Computed values

Formula	Space group	System	experimental value	Method	Atomic volume [Å^3/atom]
Cu<sub>3</sub>Ni<sub>3</sub>Sn<sub>2</sub>	Pm	-	-	DFT-LDA	12.7
Al<sub>2</sub>N<sub>4</sub>ScY	Pmm2	-2% (001) biaxial strain	-	SevenNet-l3i5 (machine-learned potential)	10.6
rock salt zirconium(III) nitride	Fm-3m	-	volume = 11.99 Å³/atom (diffraction)	r2SCAN meta-GGA	12.1
NbN	Fm-3m	at 8 GPa	NbN (Fm-3m) at ambient pressure: volume = 10.57 Å³/atom (diffraction)	rVV10	10.8
CdS (cadmium monosulfide)	P6<sub>3</sub>/mmc	-	CdS (F-43m): volume = 24.81 Å³/atom (diffraction)	DFT-LDA	19.6
Co<sub>3</sub>Nb<sub>2</sub>Ru	P6<sub>3</sub>/mmc	-	-	r2SCAN meta-GGA	13.5
NiRu	P4/mmm	-	-	PET-OMat-S (machine-learned potential)	12.3
HfTiO4	P21/c	-	-	DFT (PBE)	11.8
Al<sub>2</sub>GaInO<sub>6</sub>	Cm	-1.5% (100) biaxial strain	-	DFT (PBE)	11.1
Br<sub>6</sub>Cs<sub>2</sub>GeSn	P4/mmm	-	-	DFT (PBEsol)	35.5
CuAu-ordered AlGaN<sub>2</sub>	P-4m2	-	-	r²SCAN+rVV10	10.8
ReRh	P4/mmm	-	-	PET-OMAD-S (machine-learned potential)	13.9
Mo<sub>3</sub>Ti	Pm-3n	-	-	MACE-MPA-0 (machine-learned potential)	15.9
Ba<sub>2</sub>O<sub>6</sub>PbZr	P4/mmm	-	-	DFT (PBE)	15.8
Te	Pm-3m	-0.75% biaxial strain in the (110) plane	unstrained Te (P3121): volume = 33.94 Å³/atom (diffraction)	MS2	30.6
AlInN<sub>3</sub>Sc	P3m1	-	-	DFT (PBEsol)	10.7
AlGaInP<sub>3</sub>	Imm2	-1% (001) biaxial strain	-	GFN1-xTB (tight binding)	22.9
L21 GeMnRh<sub>2</sub>	-	-	-	DFT (PBEsol)	13.5
Al<sub>5</sub>As<sub>3</sub>GaP<sub>3</sub>	P3m1	-2% (0001) biaxial strain	-	DFT (PBEsol)	20.9
Ge<sub>3</sub>N<sub>8</sub>Si<sub>3</sub>	R-3m	+1.2% uniaxial strain parallel to [0001]	-	DFT (PBEsol)	9.2
Au<sub>2</sub>BiGaO<sub>4</sub>	P-3m1	-	-	r2SCAN meta-GGA	14.7
HfGeO<sub>4</sub> (hafnium germanate)	I4<sub>1</sub>/a	-1% uniaxial strain parallel to [100]	unstrained HfGeO4 (I41/a): volume = 10.34 Å³/atom (diffraction)	PET-OMat-S (machine-learned potential)	10.5
La2PbSnO6	R-3	-	-	MACE-MPA-0 (machine-learned potential)	16.7
Ge<sub>2</sub>SbScTe<sub>5</sub>	P3m1	-2% (0001) biaxial strain	-	rev-vdW-DF2	28.4